DFT results

We ran r2SCAN+D4 on 2H-MoTe2 [P63/mmc] and found that its bulk modulus B0 is 37 GPa. Experiment gives it a bulk modulus of 39.4 GPa (by x-ray diffraction under pressure, on a powder). When AgNiLu [Cmcm] is calculated with DFT (r2SCAN), the bulk modulus B0 is 97 GPa. When Pd30Rh6Te23 [P1] is calculated with DFT (r2SCAN), the density is 8.88 g/cm³, the decomposition energy (negative if stable) is 49 meV per atom, the atomization energy per atom is 3.86 eV/atom and the density of states at the Fermi energy is 0.44 per eV per atom. We ran r2SCAN+rVV10, against HSE06's band edges on H in an interstitial position (H_i) in TaAuAg2Te4 [P-42m] and found that its donor depth below Ec is 1.23 eV, its acceptor level above the VBM is 0.46 eV, its depth of the defect's deepest level from the nearer band edge is 0.46 eV and its ΔE_form(H_i, q = +1) at the VBM is 1.43 eV. When the (001) surface of LiY2I3 [I4/mmm] (against: water) is calculated with band alignment in G0W0 (on r2SCAN's bands), the G₀W₀ ionisation potential (IP) is 4.56 eV, the G0W0 electron affinity is 3.31 eV, the height of the G0W0 conduction band minimum above the proton reduction level at pH 7 is 0.71 eV, the hole driving force for water oxidation (G0W0, pH 7) is -0.69 eV and the G0W0 limiting driving force for water splitting at pH 7 is -0.69 eV. When InAuZn2Te4 [I-42m] is calculated with HSEsol, the calculated electronic band gap is 1.05 eV. When Ga5Hf14Sc2C10Br [P63/mmc] is calculated with DFT (r2SCAN), the calculated electronic band gap is 0.00 eV. When the (103) surface of Ga2La4O [I4/mmm] is calculated with DFT (r2SCAN), the γ_surf is 0.79 J/m². When PbO2 [I4/m] is calculated with DFT (r2SCAN), the formation energy is -0.89 eV/atom. Experiment gives PbO2 (tetragonal, P42/mnm) a formation enthalpy of -0.9584 eV/atom (298 K). We ran r2SCAN+rVV10, against HSE06's band edges on interstitial H in Mg3Te2I2 [R-3m] and found that its donor depth below Ec is 0.73 eV, its depth of the defect's deepest level from the nearer band edge is 0.73 eV and its ΔE_form(H_i, q = +1) at the VBM is 1.05 eV. We ran DFT (r2SCAN) on Al2In2Sc6Y2Ba2O3 [I4/mmm] and found that its magnetic moment is 0.00 μB per atom. When the (0001) surface of Ta4Sr5O15 [P-3m1] is calculated with DFT (r2SCAN), the γ_surf is 0.95 J/m². When the (100) surface of V5Si3 [I4/mcm] is calculated with DFT (r2SCAN), the γ_surf is 2.75 J/m². We ran r2SCANh on SnTi8Mg31N32 [P1] and found that its formation energy is -1.14 eV/atom. We ran DFT (r2SCAN) on AlCo3Ta2 [P63/mmc] and found that its bulk modulus B0 is 203 GPa. We ran hybrid DFT (HSE06) on InLaAsN [P63mc] (elements: metals) and found that its ΔE for the lowest-energy site swap of two unlike atoms is 2.94 eV.